Computed values

crystal, symmetry, system, functional, remark, result, experimental value
HgCdSbCl, "P3m1, #156", -, PBE, -, "ρ_calc 5.441 g/cm³; average nearest-neighbor distance ⟨d_NN⟩ 2.739 Å; a-axis lattice constant 4.817 Å; c 7.141 Å; ⟨d_NN⟩ (Sb site, 4-fold coordination) 2.786 Å", -
Sr3NCl3, Pm-3m, -, PET-OMat-S+D3(BJ) (machine-learned potential), -, isotropic shear modulus μ (Hill approximation) 30.43 GPa; E_VRH 74.57 GPa; single-crystal elastic constant C11 112.1 GPa; single-crystal elastic constant C12 11.83 GPa; single-crystal elastic constant C44 21.51 GPa; Poisson's ratio (Hill) 0.225, -
WMoTe4, P-6m2, +0.5% biaxial strain in the (0001) plane, rev-vdW-DF2, -, computed bandgap energy 0.7 eV, -
MoWS₂Se₂, "P-6m2, #187", -0.5% biaxial strain in the (0001) plane, GFN1-xTB (tight binding), doubtful: it relaxed to a cell whose proportions differ from the given one's by over 8%, computed bandgap energy 0.6 eV, "MoWS2Se2 (alloy, P63/mmc): optical gap 1.74 eV (nanostructure, UV-Vis absorbance)"